{"compound": "ordered Ge₀.₂₅Si₀.₇₅", "space_group": "#156", "system": "-2% isotropic strain within the (101̄0) plane", "method": "GFN1-xTB (tight binding)", "remark": "without LO-TO splitting", "highest phonon wavenumber at q = 0 (without LO–TO splitting) [1/cm]": 465, "experimental value": "Ge0.25Si0.75 (diamond-type random alloy, Fd-3m): highest zone-centre phonon = 502 cm⁻¹ (film, 300 K, Raman scattering)"}
{"compound": "trigonal Se", "space_group": "#154", "system": "-0.5% isotropic strain within the (0001) plane", "method": "DFT (LDA)", "calculated lowest direct band-gap energy E_dir [eV]": 0.374, "experimental value": "unstrained Se (P3221): smallest direct gap = 1.95 eV (at an unstated temperature)"}
{"compound": "IrPt3Si4", "space_group": "Pm", "system": "-0.75% biaxial strain in the (001) plane", "method": "DFT (PBE)", "a [Å]": 5.500, "cell length b [Å]": 3.591, "lattice constant c [Å]": 6.061, "crystal density [g/cm³]": 12.35, "average nearest-neighbor distance [Å]": 2.422, "shortest Ir nearest-neighbour distance [Å]": 2.414}
{"compound": "Heusler VFe₂Al", "method": "DFT (PBEsol)", "frequency of the lowest Γ-point optical mode (negative values denote imaginary frequencies) [1/cm]": 236.1}
{"compound": "TiCu", "space_group": "P-6m2", "system": "at 7.5 GPa", "method": "MS2", "DOS near E_F (about ±0.2 eV) [states/eV per atom]": 0.968, "avg. Fermi velocity v_F [10⁵ m/s]": 3.181}
{"compound": "Al₆N₅P", "space_group": "#156", "system": "+1% isotropic strain within the (0001) plane", "method": "DFT (r2SCAN)", "DOS near E_F (about ±0.4 eV) [states/eV per atom]": 0.034, "strain-induced change in total energy [meV atom⁻¹]": 2.463, "average in-plane normal stress (+ tensile, − compressive) [GPa]": 3.429}
{"compound": "ZnTe", "space_group": "#181", "system": "+2.25% isotropic strain within the (0001) plane", "method": "DFT (PBEsol)", "strain-induced change in total energy [meV atom⁻¹]": 6.348, "average in-plane normal stress (+ tensile, − compressive) [GPa]": 1.829}
{"compound": "ScInAlN₃", "space_group": "#156", "method": "DFT (PBEsol)", "heat of formation [eV/atom]": -0.98}
{"compound": "ScCu₂InO₄", "space_group": "#164", "system": "+1% isotropic strain within the (0001) plane", "method": "DFT (PBEsol)", "remark": "without LO-TO splitting", "highest phonon wavenumber at q = 0 (without LO–TO splitting) [1/cm]": 727}
{"compound": "CrVSe₂Te₂", "space_group": "#187", "system": "-3% isotropic strain within the (0001) plane", "method": "rev-vdW-DF2", "net magnetic moment μ [μB per atom]": 0.15}
{"compound": "ordered NiGe₀.₁₂₅Si₀.₈₇₅", "space_group": "#6", "system": "+1.5% isotropic strain within the (100) plane", "method": "DFT (r2SCAN)", "DOS near E_F (about ±0.4 eV) [states/eV per atom]": 0.285, "strain-induced change in total energy [meV atom⁻¹]": 4.104, "average in-plane normal stress (+ tensile, − compressive) [GPa]": 3.087}
{"compound": "GaAlO₃", "space_group": "#161", "system": "under uniaxial strain of +1% in the [11̄00] direction", "method": "DFT (PBEsol)", "a [Å]": 4.920, "lattice constant c [Å]": 13.17, "crystal density [g/cm³]": 5.256, "average nearest-neighbor distance [Å]": 1.885, "shortest O nearest-neighbour distance [Å]": 1.872, "distance from O to its farthest first-shell neighbor [Å]": 2.106}
{"compound": "ScInSi2O7", "space_group": "C2/c", "method": "hybrid DFT (HSE06)", "remark": "doubtful: it includes the strain energy of another functional's geometry", "relative energy E_rel (reference: C2 ordering) [meV atom⁻¹]": 0.109}
{"compound": "ordered Hf₀.₅Zr₀.₂₅Ti₀.₂₅Si", "space_group": "#6", "system": "+1.5% isotropic strain within the (001) plane", "method": "DFT (r2SCAN)", "distance from Ti to its farthest first-shell neighbor [Å]": 2.825, "ε_zz (z normal to the (001) plane) [%]": -1.183}
{"compound": "ordered Sn₀.₁Ge₀.₉", "space_group": "#44", "system": "under uniaxial strain of +2.25% in the [100] direction", "method": "DFT (PBEsol)", "a [Å]": 4.173, "cell length b [Å]": 20.39, "lattice constant c [Å]": 5.717, "crystal density [g/cm³]": 5.273, "average nearest-neighbor distance [Å]": 2.480, "shortest Ge nearest-neighbour distance [Å]": 2.464}
{"compound": "B2 PdAl", "space_group": "Pm-3m", "system": "+1% biaxial strain in the (110) plane", "method": "DFT (PBEsol)", "volume per atom [Å^3/atom]": 14.3}
{"compound": "TiSiO4", "space_group": "Cmmm", "system": "at 5 GPa", "method": "GW (G0W0@PBE)", "calculated lowest direct band-gap energy E_dir [eV]": 2.898}
{"compound": "SnGeS2", "space_group": "R-3m", "method": "MACE-MPA-0 (machine-learned potential)", "volume per atom [Å^3/atom]": 22.6}
{"compound": "LiNbO₃", "space_group": "#12", "system": "+1.6% [010] uniaxial strain, lateral dimensions fixed", "method": "HSE06@PBE", "calculated lowest direct band-gap energy E_dir [eV]": 5.681, "experimental value": "unstrained LiNbO3 (R3c): smallest direct gap = 4.3 eV (single crystal, 298 K, direct transition)"}
{"compound": "L12 MgAg3", "space_group": "Pm-3m", "method": "EAM (force field)", "volume per atom [Å^3/atom]": 18.2, "experimental value": "volume = 17.34 Å³/atom (diffraction)"}
{"compound": "1T-HfSe2", "space_group": "P-3m1", "system": "-3% biaxial strain in the (0001) plane", "method": "DFT (LDA)", "remark": "without LO-TO splitting", "highest phonon wavenumber at q = 0 (without LO–TO splitting) [1/cm]": 232}
{"compound": "ordered Al₀.₅In₀.₅P₀.₅As₀.₅", "space_group": "#160", "system": "+0.8% isotropic strain within the (112̄0) plane", "method": "GFN1-xTB (tight binding)", "strain-induced change in total energy [meV atom⁻¹]": 0.777, "average in-plane normal stress (+ tensile, − compressive) [GPa]": 0.763}
{"compound": "Fe₄Ni", "space_group": "#69", "system": "+2% isotropic strain within the (001) plane", "method": "DFT (PBEsol)", "net magnetic moment μ [μB per atom]": 1.97, "experimental value": "unstrained Fe0.8Ni0.2 (alloy): saturation moment per atom = 2.22 μB"}
{"compound": "Ti₃AlN₄", "space_group": "#156", "method": "PET-OMAD-S (machine-learned potential)", "remark": "without LO-TO splitting", "highest phonon wavenumber at q = 0 (without LO–TO splitting) [1/cm]": 667}